{"formula": "monoclinic ordered Ga₀.₆Al₀.₄P₀.₂As₀.₈", "sg": "Cm", "xc": "r2SCAN", "computed electronic band gap [eV]": 1.5}
{"formula": "monoclinic ordered AlP₀.₅As₀.₅", "sg": "Cm", "xc": "PBE0@PBE", "computed electronic band gap [eV]": 2.8}
{"formula": "orthorhombic AuCuAl₄ (110) surface", "sg": "Cmme", "case": "film thickness 4.4 Å", "xc": "r2SCAN", "computed electronic band gap [eV]": 0.0}
{"formula": "monoclinic ordered In₁.₅Al₀.₅O₃", "sg": "Cm", "xc": "HSE06@PBE", "computed electronic band gap [eV]": 2.6}
{"formula": "2H-CuInO₂ (112̄0) surface", "case": "film thickness 8.3 Å", "xc": "LDA", "computed electronic band gap [eV]": 0.2}
{"formula": "rhombohedral PbSiGe₂ (112̄0) surface", "sg": "R3m", "case": "film thickness 4.2 Å", "xc": "PBE", "computed electronic band gap [eV]": 0.3}
{"formula": "orthorhombic ordered GeS₀.₅Se₀.₅", "sg": "Pmc2₁", "xc": "LDA", "computed electronic band gap [eV]": 0.8, "experimental value": "GeS0.5Se0.5 (alloy, Pnma): band gap = 1.38 eV (polarised absorption and photoreflectance)"}
{"formula": "BiSb3Te6", "sg": "Cm", "case": "sheet, 3 layers", "xc": "HSE06", "computed electronic band gap [eV]": 0.5, "experimental value": "bulk BiSb3Te6 (alloy, R-3m): band gap = 0.17 eV (FTIR absorption edge)"}
{"formula": "hexagonal NbCu (112̄0) surface", "sg": "P6₃/mmc", "case": "film thickness 6.0 Å", "xc": "PBEsol", "computed electronic band gap [eV]": 0.0}
{"formula": "InAlGa2P4", "sg": "Cm", "case": "(010) surface, 5.9 Å film", "xc": "HSE06@PBE", "computed electronic band gap [eV]": 1.8}
{"formula": "wurtzite AlP", "sg": "P63mc", "case": "(11-20) surface, 5.8 Å film", "xc": "GLLB-SC", "computed electronic band gap [eV]": 2.7, "experimental value": "bulk AlP (F-43m): band gap = 2.5 eV"}
{"formula": "trigonal CsRbHfF₆", "sg": "P3m1", "xc": "HSE06", "computed electronic band gap [eV]": 9.2}
{"formula": "2H-ZnSe (101̄0) surface", "case": "film thickness 7.0 Å", "xc": "PBEsol", "computed electronic band gap [eV]": 1.8, "experimental value": "bulk ZnSe (wurtzite, P63mc): band gap = 2.8 eV (0 K, direct)"}
{"formula": "Fe3Ni2", "sg": "Immm", "xc": "PBE", "computed electronic band gap [eV]": 0.0}
{"formula": "orthorhombic K₃Cl₂Br (001) surface", "sg": "Immm", "case": "film thickness 13.8 Å", "xc": "PBE0@PBE", "computed electronic band gap [eV]": 6.2}
{"formula": "CuGaBr4", "sg": "P2/m", "case": "sheet, 3 layers", "xc": "LDA", "computed electronic band gap [eV]": 0.3}